formula & space group & system & lab value & method & remark & result \\
\hline
In$_{3}$As$_{2}$Sb & P6$_{3}$mc & - & - & PET-OMat-S (machine-learned potential) & - & volume 32 Å³ per atom \\
zirconium hafnium niobium nitride ZrHfNbN$_{3}$ & P3m1 & -2.25% biaxial strain in the (0001) plane, other dimensions held & - & hybrid DFT (HSE06) & - & lowest optical phonon at the zone centre (negative if imaginary) 136.0 cm⁻¹ \\
barium calcium zinc germanide BaCa$_{3}$Zn$_{4}$Ge$_{4}$ & C2/m & - & - & HISS & - & volume 23 Å³ per atom \\
PbGaAlS4 & P4/nbm & - & - & DFT (r2SCAN) & - & lowest optical phonon at the zone centre (negative if imaginary) 18.93 cm⁻¹ \\
Zr-Ti-W-Mo compound ZrTiW$_{4}$Mo$_{6}$ & C2/m & - & - & r²SCAN+SOC & - & density of states within about 0.4 eV of the Fermi level 0.604 states/eV per atom \\
zirconium ruthenium cobalt phosphide ZrRuCoP$_{2}$ & I$\bar{4}$m2 & - & - & hybrid DFT (HSE06) & - & computed band gap 0.0 eV \\
Al$_{4}$TeS$_{5}$ & P1 & - & - & DFT (PBEsol) & - & mean electron effective mass 0.41 electron masses \\
Sr-Ag compound Sr$_{2}$Ag & I4/mcm & - & - & PET-OMat-S (machine-learned potential) & - & volume 39 Å³ per atom \\
barium platinum arsenide BaPt$_{2}$As & I$\bar{4}$2d & -2% uniaxial strain along [110] & - & PET-OMat-S (machine-learned potential) & without LO-TO splitting & highest zone-center phonon frequency 306 cm⁻¹ \\
CdI2-type SiS$_{2}$ & P$\bar{3}$m1 & +0.5% uniaxial strain along [11-20] & unstrained SiS2 (I-42d): volume 21.34 Å³/atom (diffraction) & vdW-DF3-opt2 & - & volume 18 Å³ per atom \\
VPbO2 & R-3m & +2% uniaxial strain along [11-20] & - & SevenNet-l3i5 (machine-learned potential) & - & energy relative to the unstrained cell 0.648 meV/atom; uniaxial stress, positive in tension 1.026 GPa \\
copper indium selenide CuInSe$_{2}$ & I$\bar{4}$2m & - & CuInSe2 (chalcopyrite, I-42d): electron mass 0.09 m_e (300 K, Faraday effect) & r²SCAN+D4 & - & mean electron effective mass 0.26 electron masses \\